First-principles data

crystal & space group & case & theory & result & measured \\
\hline
Hf4Zr16O37S & P1 & compare: mixture & LDA & volume in the local-density approximation 11.91 A^3/atom; LDA-calculated formation enthalpy ΔHf at 0 K -3.635 eV per atom & - \\
Ti4Fe5Sb4 & P-43m, #215 & compare: mixture & LDA & volume in the local-density approximation 15.13 A^3/atom; LDA-calculated formation enthalpy ΔHf at 0 K -0.421 eV per atom; maximum atomic moment m_max within the LDA 0.00 μB & - \\
Ti2C & P-3m1, #164 & compare: mixture & LDA & volume in the local-density approximation 12.59 A^3/atom; LDA-calculated formation enthalpy ΔHf at 0 K -0.653 eV per atom & - \\
CaAuSb & P63mc, #186 & compare: elements & LDA & volume in the local-density approximation 22.85 A^3/atom; LDA-calculated formation enthalpy ΔHf at 0 K -0.887 eV per atom & CaAuSb (P63/mmc): volume = 23.85 Å³/atom (diffraction) \\
NaHgVO4 & Imma & compare: mixture & LDA & volume in the local-density approximation 12.64 A^3/atom; LDA-calculated formation enthalpy ΔHf at 0 K -1.919 eV per atom & - \\
Ti2Ni-type Hf2Co & - & compare: mixture & LDA & volume in the local-density approximation 16.87 A^3/atom; LDA-calculated formation enthalpy ΔHf at 0 K -0.308 eV per atom & - \\
YAl2 & I41/amd, #141 & compare: structure & LDA & volume in the local-density approximation 21.42 A^3/atom; LDA-calculated formation enthalpy ΔHf at 0 K -0.414 eV per atom & YAl2 (Fd-3m): formation enthalpy = -160.4 kJ/mol (Calvet calorimetry) \\
Nb2O5 & Pnma & compare: structure & LDA & volume in the local-density approximation 13.43 A^3/atom; LDA-calculated formation enthalpy ΔHf at 0 K -2.921 eV per atom & Nb2O5 (C2/c): volume = 11.91 Å³/atom (diffraction); Nb2O5 (high-temperature form, P2/m): formation enthalpy = -2.812 eV/atom (298 K) \\